Simulation summary

HSE06 gives strontium substituting for barium (Sr_Ba) in PbBa2B6O12 (No. 148) (site fraction 1/4) a calculated widest gap near the Fermi level of 5.368 eV and a calculated gap between filled and empty levels of 5.368 eV. DD-PBE0 predicts that La2OSeF2 (No. 166) has a calculated widest gap near the Fermi level of 4.286 eV and a calculated gap between filled and empty levels of 4.286 eV. AK13 gives lead substituting for aluminum (Pb_Al) (4-fold site) in Ca2Al2O5 (dicalcium aluminate) (No. 69) (site fraction 1/8) a calculated widest gap near the Fermi level of 3.533 eV and a calculated gap between filled and empty levels of 0.925 eV. r2SCAN0 predicts that sulfur substituting for oxygen (S_O) in cubic double perovskite strontium aluminum tantalate (x_S = 16.7%) has a calculated widest gap near the Fermi level of 6.218 eV and a calculated gap between filled and empty levels of 6.218 eV. HSE06+D3(BJ) gives a neutral vacancy on the tin sublattice (V_Sn) in SnMgO2 (No. 39) (supercell of 32 atoms) a calculated widest gap near the Fermi level of 2.284 eV and a calculated gap between filled and empty levels of 2.284 eV. r2SCAN gives a neutral vacancy on the oxygen sublattice (V_O) (site 1 of 2) in Cu2Sc2Ba3O5S2 (No. 139) (supercell of 28 atoms) a calculated widest gap near the Fermi level of 0.620 eV and a calculated gap between filled and empty levels of 0.620 eV. Experimentally, undoped Cu2Sc2Ba3O5S2 (I4/mmm) has a band gap of 3.27 eV (powder, diffuse reflectance). r2SCAN predicts that PbSnSSe (Cm) has a calculated widest gap near the Fermi level of 0.327 eV and a calculated gap between filled and empty levels of 0.327 eV. HLE16 gives Ga3InN4 (No. 156) a calculated widest gap near the Fermi level of 1.417 eV and a calculated gap between filled and empty levels of 1.417 eV. In the lab, In0.25Ga0.75N (alloy, wurtzite, P63mc) shows a band gap of 2.71 eV (film, spectroscopic ellipsometry).